First-principles data

Calculations on ordered W0.5Mo0.5S2 (#187) (+1.2% biaxial strain in the (0001) plane) with GFN1-xTB (tight binding) (remark: doubtful: it relaxed to a cell whose proportions differ from the given one's by over 8%) yield a hole mass (harmonic mean over directions) of 0.683 m_e, an energy relative to the unstrained cell of 3.237 meV/atom and a mean in-plane stress, positive in tension of 2.453 GPa.

With DFT-LDA, we obtain for ZnMnAsBr (#156) (at 4 GPa) a magnetic moment of 1.09 μB per atom.

With DFT (PBE), we obtain for ordered SrTi0.5Zr0.5O3 (#123) (remark: doubtful: it includes the strain energy of another functional's geometry) a formation energy of -3.16 eV per atom.

With DFT (PBEsol), we obtain for CrCo2CuO4 (#12) (-0.5% biaxial strain in the (001) plane) a lattice constant a of 11.42 Å, a lattice constant b of 2.833 Å, a lattice constant c of 4.938 Å, a density of 6.238 g/cm³, a mean distance to the nearest neighbour of 1.876 Å and a shortest distance from Cr to its first shell of neighbours of 1.875 Å.

Calculations on InCu2ScO4 (#10) (-0.5% biaxial strain in the (001) plane) with revPBE yield an electron effective mass of 0.61 electron masses.

Calculations on AgCrSeTe (R3m) (+1.5% biaxial strain in the (0001) plane) with DFT-LDA (remark: doubtful: it includes the strain energy of another functional's geometry) yield an energy relative to the unstrained cell of 7.547 meV/atom.

With DFT-LDA, we obtain for Mn2La2O3Se2 (#139) (-2% uniaxial strain along [100]) a largest spin moment on one atom of 4.466 μB. When unstrained Mn2La2O3Se2 (tetragonal layered, I4/mmm) is measured, the ordered moment is 4.5 μB (for Mn, neutron powder diffraction).

Calculations on alpha′-CoFe with DFT (PBE) yield an elastic Debye temperature of 491.0 K.

Calculations on ordered GeSe0.5S0.5 (#123) with DFT (PBEsol) yield a density of 5.242 g/cm³, a mean distance to the nearest neighbour of 2.727 Å, a lattice constant a of 3.859 Å, a lattice constant c of 5.453 Å and a mean distance from the Ge site to its 6 nearest neighbours of 2.728 Å.

Calculations on HfZrN2 (Pmma) (-1.2% biaxial strain in the (010) plane) with r2SCAN meta-GGA yield a lattice constant a of 5.387 Å, a lattice constant b of 3.181 Å, a lattice constant c of 5.408 Å, a density of 10.67 g/cm³, a mean distance to the nearest neighbour of 2.248 Å and a shortest distance from Zr to its first shell of neighbours of 2.250 Å.

With DFT (PBEsol), we obtain for a sheet of YInTe2Cl2 a hole mass (harmonic mean over directions) of 0.711 m_e.

Calculations on Al2NP (#156) (+1% biaxial strain in the (0001) plane) with DFT-LDA yield an energy relative to the unstrained cell of 1.892 meV/atom and a mean in-plane stress, positive in tension of 2.286 GPa.

With SevenNet-l3i5 (machine-learned potential), we obtain for NiFeO2 (#12) (+1% uniaxial strain along [010]) (remark: doubtful: it relaxed to a cell whose proportions differ from the given one's by over 8%) a volume of 10.2 Å³ per atom.

With PET-OMat-S+D3(BJ) (machine-learned potential), we obtain for GaIn2Sb3 (#9) (+0.5% biaxial strain in the (010) plane) an energy relative to the unstrained cell of 0.421 meV/atom and a mean in-plane stress, positive in tension of 0.407 GPa.

Calculations on PbSe (Fm-3m) (on the lattice of BaSe) with DFT (PBE) yield a longitudinal speed of sound in a polycrystal of 2.346 km/s, a transverse speed of sound in a polycrystal of 1.549 km/s and an elastic Debye temperature of 151.2 K. Experimentally, unstrained PbSe (NaCl type, Fm-3m) has a longitudinal speed of sound of 3220 m/s and a transverse speed of sound of 1760 m/s. Experimentally, unstrained PbSe (rock salt, Fm-3m) has a Debye temperature of 153 K (ceramic, calorimetric, low-temperature heat capacity).

Calculations on YTlS2 (#166) with r2SCAN meta-GGA yield a density of 5.660 g/cm³, a mean distance to the nearest neighbour of 2.877 Å, a lattice constant a of 4.018 Å, a lattice constant c of 22.49 Å and a mean distance from the Y site to its 6 nearest neighbours of 2.756 Å. When YTlS2 (R-3m) is measured, a = 4.04, c = 22.47 Å (alpha-NaFeO2 type).

With HSE03, we obtain for GeIn3SbS7 (P3m1) a calculated smallest direct gap of 1.247 eV.

With DFT (PBEsol), we obtain for ZnO (+0.75% biaxial strain in the (0001) plane) a strain normal to the (0001) plane of -0.782 %.

Calculations on Hg3S2Se (#156) with PET-MAD-S 1.6+D3(BJ) (machine-learned potential) yield a lowest optical phonon at the zone centre (negative if imaginary) of 14.45 cm⁻¹.

With rev-vdW-DF2, we obtain for GeSi2C3 (P3m1) a formation energy of 0.52 eV per atom.

Calculations on a freestanding sheet of ordered Sn0.5Ge0.5Se with DFT (PBE) (remark: doubtful) yield an electron affinity of 3.71 eV.

Calculations on ordered Ge0.875Si0.125C (#156) (-0.8% biaxial strain in the (0001) plane) with DFT-LDA yield a density of states within about 0.4 eV of the Fermi level of 0.169 states/eV per atom.

Calculations on rocksalt VN (#225) (on the lattice of TiN) with r2SCAN meta-GGA yield a magnetic moment of 0.75 μB per atom.

Calculations on a freestanding sheet of Sc2Ge2Se5 (-1% biaxial strain in its plane) with DFT-LDA yield an ionization energy of 5.76 eV.